DFT results

Crystal  Space group  Functional  Formation energy [eV/atom]  experimental value
potassium hexafluoronickelate(IV)  Fm-3m  DFT (PBE)  -2.23  formation enthalpy -1963 kJ/mol (at 298 K, by solution calorimetry)